We ran MACE-MPA-0 (machine-learned potential) on BaO2SSn (P4/mmm) (remark: without LO-TO splitting) and found that its highest zone-center phonon frequency is 365 cm⁻¹.
Experimentally, Si0.75Ge0.25 (diamond-type random alloy, Fd-3m) has a highest zone-centre phonon of 502 cm⁻¹ (film, 300 K, Raman scattering). When GeSi3 (R3m) (+4.5% biaxial strain in the (0001) plane) is calculated with PBE (remark: without LO-TO splitting), the highest zone-center phonon frequency is 458 cm⁻¹.
When Co2FeMnNi4 (Pmm2) is calculated with MEAM (force field) (remark: without LO-TO splitting), the highest zone-center phonon frequency is 305 cm⁻¹.
When ordered AlP0.5As0.5 (R3m) is calculated with GFN1-xTB (tight binding) (remark: without LO-TO splitting), the highest zone-center phonon frequency is 393 cm⁻¹.
When CuAu-I ordered In0.5Ga0.5As (ε_biax = -1.5% in the (001) plane) is calculated with PET-MAD-S 1.6 (machine-learned potential) (remark: without LO-TO splitting), the highest zone-center phonon frequency is 244 cm⁻¹.
In the lab, unstrained MoS2 (P63/mmc) shows a highest zone-centre phonon of 470 cm⁻¹ (300 K, infrared reflectivity). We ran PBE+D3(BJ) on 3R-MoS2 (R3m) (+0.75% shear strain between [0001] and [11-20]) (remark: without LO-TO splitting) and found that its highest zone-center phonon frequency is 463 cm⁻¹.
In the lab, unstrained O3SrTi (cubic perovskite, Pm-3m) shows a highest zone-centre phonon of 544 cm⁻¹ (single crystal, 300 K, infrared ellipsometry). When cubic O3SrTi (ε_biax = -3% in the (111) plane) is calculated with rigid-ion Morse (force field) (remark: without LO-TO splitting), the highest zone-center phonon frequency is 777 cm⁻¹.
In experiments on unstrained CuInSe2 (I-42d), the highest zone-centre phonon is 212 cm⁻¹ (unpolarised far-infrared reflectivity). We ran WC on CuAu-type CuInSe2 (ε_biax = +1% in the (001) plane) (remark: without LO-TO splitting) and found that its highest zone-center phonon frequency is 204 cm⁻¹.
We ran SevenNet-l3i5 (machine-learned potential) on L10 AuAg (P4/mmm) (-0.5% biaxial strain in the (100) plane) (remark: without LO-TO splitting) and found that its highest zone-center phonon frequency is 151 cm⁻¹.
We ran PET-OMAD-S (machine-learned potential) on SeTe2Zn3 (P-3m1) (remark: without LO-TO splitting) and found that its highest zone-center phonon frequency is 153 cm⁻¹.
When S2Ti (P-3m1) (in the TiSe2 lattice) is calculated with optB88-vdW (remark: without LO-TO splitting), the highest zone-center phonon frequency is 311 cm⁻¹.
In the lab, InN (F-43m) shows a highest zone-centre phonon of 457 cm⁻¹ (film, Raman scattering). We ran SevenNet-l3i5+D3(BJ) (machine-learned potential) on wurtzite InN (P63mc) (ε_biax = +1% in the (11-20) plane) (remark: without LO-TO splitting) and found that its highest zone-center phonon frequency is 559 cm⁻¹.